Simulation summary

crystal; space group; case; observed; functional; result
Nb2WMo3; Cmm2, No. 35; -1% isotropic strain within the (001) plane; -; PBE; "lattice constant a 3.174 Å; lattice constant b 4.500 Å; lattice constant c 13.74 Å; density 11.13 g/cm³; mean distance to the nearest neighbour 2.741 Å; shortest distance from W to its first shell of neighbours 2.735 Å"
Ag2CdTl; Pmm2, No. 25; under uniaxial strain of -2% in the [100] direction; -; PBE; "lattice constant a 3.215 Å; lattice constant b 4.866 Å; lattice constant c 5.427 Å; density 10.41 g/cm³; mean distance to the nearest neighbour 3.005 Å; shortest distance from Cd to its first shell of neighbours 2.980 Å"
InGa3PAs3; Pm, No. 6; under uniaxial strain of -0.75% in the [010] direction; -; PBEsol; "lattice constant a 7.017 Å; lattice constant b 4.003 Å; lattice constant c 7.029 Å; density 5.176 g/cm³; mean distance to the nearest neighbour 2.432 Å; shortest distance from In to its first shell of neighbours 2.523 Å"
alpha-Ti; -; -2.4% isotropic strain within the (0001) plane; "unstrained Ti (alpha, hcp, P63/mmc): a = 2.951 Å (powder, XRD); unstrained Ti (α, hcp, P63/mmc): density = 4.51 g/cm³ (293 K)"; PBE; "lattice constant a 2.868 Å; lattice constant c 4.740 Å; density 4.707 g/cm³; mean distance to the nearest neighbour 2.868 Å; shortest distance from Ti to its first shell of neighbours 2.868 Å; longest distance from Ti to its first shell of neighbours 2.891 Å"
cubic LaAlO3; Pm-3m; -; "a = 3.79 Å (E2_1 (perovskite type)); LaAlO3 (pseudocubic perovskite, R-3c): density = 6.51 g/cm³ (single crystal, 298 K)"; PBEsol; "lattice constant a 3.776 Å; density 6.599 g/cm³; mean distance to the nearest neighbour 2.044 Å; shortest distance from Al to another atom 1.888 Å"
WRuCuAl; Pmmm; -; -; r2SCAN; "lattice constant a 2.969 Å; lattice constant b 4.316 Å; lattice constant c 4.355 Å; density 11.17 g/cm³; mean distance to the nearest neighbour 2.619 Å; shortest distance from Al to its first shell of neighbours 2.619 Å"
Ta3VSe10; Cm, No. 8; +2% isotropic strain within the (001) plane; -; PBEsol; "lattice constant a 12.54 Å; lattice constant b 6.720 Å; lattice constant c 10.84 Å; density 5.724 g/cm³; mean distance to the nearest neighbour 2.398 Å; shortest distance from Se to its first shell of neighbours 2.321 Å"
MoVN2; P4/mmm, No. 123; -; -; PBEsol; "lattice constant a 2.969 Å; lattice constant c 4.196 Å; density 7.851 g/cm³; mean distance to the nearest neighbour 2.098 Å; shortest distance from V to its first shell of neighbours 2.098 Å; longest distance from V to its first shell of neighbours 2.099 Å"
zircon-type YVO4; -; -; a = 7.119, c = 6.293 Å (zircon type, X-ray diffraction), density = 4.22 g/cm³ (298 K); PBEsol; "lattice constant a 7.108 Å; lattice constant c 6.246 Å; density 4.290 g/cm³; mean distance to the nearest neighbour 1.806 Å; shortest distance from V to its first shell of neighbours 1.710 Å; longest distance from V to its first shell of neighbours 1.710 Å"
NiWS3Se; P3m1, No. 156; at 3 GPa; -; rev-vdW-DF2; "lattice constant a 3.267 Å; lattice constant c 10.89 Å; density 6.886 g/cm³; mean distance to the nearest neighbour 2.349 Å; mean distance from the Ni site to its 6 nearest neighbours 2.290 Å"
SnGeSi; Cm, No. 8; -0.8% isotropic strain within the (001) plane; -; PBE; "lattice constant a 13.81 Å; lattice constant b 4.173 Å; lattice constant c 5.983 Å; density 4.666 g/cm³; mean distance to the nearest neighbour 2.470 Å; shortest distance from Si to its first shell of neighbours 2.352 Å"
cubic K2SnCl6; Fm-3m; -; a = 9.99 Å (K2PtCl6 type (J1_1)), density = 2.71 g/cm³ (cubic); r2SCAN; "lattice constant a 10.02 Å; density 2.704 g/cm³; mean distance to the nearest neighbour 2.687 Å"
HfZrTi2W8; P3m1, No. 156; +2.4% isotropic strain within the (0001) plane; -; PBE; "lattice constant a 5.512 Å; lattice constant c 8.435 Å; density 13.74 g/cm³; mean distance to the nearest neighbour 2.775 Å; shortest distance from Hf to its first shell of neighbours 3.100 Å; longest distance from Hf to its first shell of neighbours 3.356 Å"
W2S3Se; P3m1; +1% uniaxial strain along [11-20]; -; PBE+D3(BJ); "lattice constant a 3.187 Å; lattice constant c 12.28 Å; density 8.297 g/cm³; mean distance to the nearest neighbour 2.427 Å; shortest distance from S to its first shell of neighbours 2.404 Å; longest distance from S to its first shell of neighbours 2.420 Å"
Pb2SeTe; R-3m, No. 166; at 1 GPa; -; PBEsol; "lattice constant a 4.402 Å; lattice constant c 21.54 Å; density 8.559 g/cm³; mean distance to the nearest neighbour 3.078 Å; shortest distance from Pb to its first shell of neighbours 3.044 Å; longest distance from Pb to its first shell of neighbours 3.182 Å"
WSSe; P-6m2, No. 187; -1.6% isotropic strain within the (0001) plane; -; PBE+D3(BJ); "lattice constant a 3.161 Å; lattice constant c 25.07 Å; density 9.029 g/cm³; mean distance to the nearest neighbour 2.452 Å; shortest distance from W to its first shell of neighbours 2.402 Å; longest distance from W to its first shell of neighbours 2.521 Å"
H2SeO4; P212121, No. 19; -; a = 4.623, b = 8.181, c = 8.542 Å (diffraction, on the paper's own axes), density = 2.95 g/cm³ (288 K, printed as specific gravity); r²SCAN+D3(BJ); "lattice constant a 4.567 Å; lattice constant b 8.074 Å; lattice constant c 8.221 Å; density 3.177 g/cm³; mean distance to the nearest neighbour 1.260 Å; shortest distance from O to its first shell of neighbours 1.011 Å"
YTaO4; P-4m2; -; YTaO4 (phase not stated): density = 7.5 g/cm³ (Nb-activated phosphor); PBE; "lattice constant a 3.589 Å; lattice constant c 5.412 Å; density 7.952 g/cm³; mean distance to the nearest neighbour 2.105 Å"
LuAlO3; C2/m; -; LuAlO3 (perovskite, Pnma): density = 8.3 g/cm³ (single crystal, Ce-activated); PBE; "lattice constant a 11.32 Å; lattice constant b 3.142 Å; lattice constant c 6.816 Å; density 7.088 g/cm³; mean distance to the nearest neighbour 1.966 Å; β of the conventional cell 104.9 °"
MgPdF4; Cmmm, No. 65; +1% isotropic strain within the (010) plane; -; PBE; "lattice constant a 6.810 Å; lattice constant b 6.725 Å; lattice constant c 3.416 Å; density 4.388 g/cm³; mean distance to the nearest neighbour 2.057 Å; shortest distance from F to its first shell of neighbours 2.001 Å"
Ga2AlP2As; P3m1, No. 156; at 2 GPa; -; PBEsol; "lattice constant a 3.871 Å; lattice constant c 9.492 Å; density 4.089 g/cm³; mean distance to the nearest neighbour 2.355 Å; shortest distance from As to its first shell of neighbours 2.398 Å; longest distance from As to its first shell of neighbours 2.428 Å"
In3GaO6; R32, No. 155; +0.75% isotropic strain within the (10-10) plane; -; PBEsol; "lattice constant a 5.375 Å; lattice constant c 28.75 Å; density 7.016 g/cm³; mean distance to the nearest neighbour 2.056 Å; shortest distance from In to its first shell of neighbours 2.104 Å; longest distance from In to its first shell of neighbours 2.311 Å"
Fe4RhCo3; P4/mmm, No. 123; -2.4% isotropic strain within the (001) plane; -; PBEsol; "lattice constant a 3.917 Å; lattice constant c 5.930 Å; density 9.181 g/cm³; mean distance to the nearest neighbour 2.437 Å; shortest distance from Co to its first shell of neighbours 2.417 Å; longest distance from Co to its first shell of neighbours 2.497 Å"
NbCrAlC; P-6m2, No. 187; -; -; r2SCAN; "lattice constant a 2.990 Å; lattice constant c 13.24 Å; density 5.956 g/cm³; mean distance to the nearest neighbour 2.225 Å; shortest distance from Nb to its first shell of neighbours 2.178 Å; longest distance from Nb to its first shell of neighbours 2.178 Å"
MoCrO6; Amm2; -1.5% biaxial strain in the (001) plane; -; r2SCAN; "lattice constant a 6.743 Å; lattice constant b 5.701 Å; lattice constant c 5.847 Å; density 3.604 g/cm³; mean distance to the nearest neighbour 1.682 Å; shortest distance from Cr to its first shell of neighbours 1.590 Å"
TiO2(B); -; -1.5% isotropic strain within the (001) plane; "TiO2 (C2/m): a = 12.197, b = 3.754, c = 6.535 Å (on the paper's own axes); unstrained TiO2 (TiO2(B), monoclinic, C2/m): density = 3.73 g/cm³"; LDA; "lattice constant a 11.89 Å; lattice constant b 3.649 Å; lattice constant c 6.546 Å; density 3.898 g/cm³; mean distance to the nearest neighbour 1.828 Å; shortest distance from Ti to its first shell of neighbours 1.758 Å"
Sr3MnVO6; R-3c, No. 167; -; -; PBE+U; "lattice constant a 9.805 Å; lattice constant c 11.09 Å"
AlIn2Ga3As6; Cm, No. 8; -; -; PBEsol; "lattice constant a 7.103 Å; lattice constant b 12.30 Å; lattice constant c 7.119 Å; density 5.180 g/cm³; mean distance to the nearest neighbour 2.476 Å; β of the conventional cell 109.4 °"
Pb2SnSeTe2; Cm; -1.5% biaxial strain in the (100) plane; -; r2SCAN; "lattice constant a 23.67 Å; lattice constant b 4.427 Å; lattice constant c 7.769 Å; density 7.468 g/cm³; mean distance to the nearest neighbour 3.046 Å; shortest distance from Se to its first shell of neighbours 2.926 Å"
MnVP2; P-3m1, No. 164; -; -; PBEsol; "lattice constant a 3.116 Å; lattice constant c 5.903 Å; density 5.613 g/cm³; mean distance to the nearest neighbour 2.306 Å"
PtNiSi2; Pmc21, No. 26; under uniaxial strain of +1.2% in the [010] direction; -; r2SCAN; "lattice constant a 3.429 Å; lattice constant b 5.882 Å; lattice constant c 5.365 Å; density 9.513 g/cm³; mean distance to the nearest neighbour 2.322 Å; shortest distance from Si to its first shell of neighbours 2.301 Å"
GaAlO3; Cm, No. 8; under uniaxial strain of +4.5% in the [100] direction; -; PBE; "lattice constant a 12.73 Å; lattice constant b 2.975 Å; lattice constant c 5.721 Å; density 4.568 g/cm³; mean distance to the nearest neighbour 1.848 Å; shortest distance from Al to its first shell of neighbours 1.789 Å"